Crystal & Space group & Case & lab value & Method & Remark & Result \\
\hline
WZrN$_2$ & P$\bar{6}$ & (0001) in-plane biaxial strain of -3% & - & r²SCAN & - & cell volume per atom 11.3 A^3/atom \\
CdMg3S2Se2 & P3m1 & - & - & GGA-PBEsol & - & cell volume per atom 24.9 A^3/atom \\
Cu2Se & F-43m & - & - & GGA-PBE & doubtful & density of states N(E) averaged over approximately E$_F$ ± 0.2 eV 0.131 states/eV per atom \\
Ni$_2$PAs & C2/m & - & - & MACE-MPA-0 (machine-learned potential) & - & incompressibility 132 GPa \\
Nb$_2$TaZrN$_4$ & R$\bar{3}$m & - & - & rVV10 & - & density of states N(E) averaged over approximately E$_F$ ± 0.2 eV 0.399 states/eV per atom \\
Zn$_2$CdMgS$_4$ & P3m1 & - & - & MACE-MPA-0 (machine-learned potential) & - & arithmetic mean of the Voigt and Reuss shear moduli 22.46 GPa; Hill Young's modulus E$_H$ 59.86 GPa; second-order elastic constant C$_{11}$ 90.35 GPa; second-order elastic constant C$_{12}$ 46.44 GPa; second-order elastic constant C$_{13}$ 38.35 GPa; second-order elastic constant C$_{33}$ 110.0 GPa \\
Al$_6$S$_7$ & P2$_1$/m & - & - & r²SCAN & doubtful: it includes the strain energy of another functional's geometry & E$_{form}$ -0.95 eV/atom \\
CuIn2Sn2 & C2/c & -1% biaxial strain in the (100) plane & - & GGA-PBEsol & doubtful & energy difference ΔE with respect to the unstrained lattice 1.758 meV/atom \\
wurtzite InN & - & at a pressure of 1.5 GPa & InN (P63mc) at ambient pressure: volume 15.39 Å³/atom (diffraction) & PBE+D3(BJ) & - & cell volume per atom 15.6 A^3/atom \\
NbTa$_3$C$_4$ & Pm$\bar{3}$m & - & - & PBE+SOC & - & D(E$_F$) 0.357 states/eV per atom \\
Si$_2$GeSn & P$\bar{4}$m2 & (001) in-plane biaxial strain of -1.2% & - & GGA-PBE & without LO-TO splitting & highest optical phonon frequency at Γ 373 1/cm \\
anatase TiO$_2$ & - & -2.25% strain along the [001] axis, no transverse cell relaxation & unstrained TiO2 (anatase, I41/amd): highest zone-centre phonon 639 cm⁻¹ (powder, Raman) & rev-vdW-DF2 & without LO-TO splitting & highest optical phonon frequency at Γ 646 1/cm \\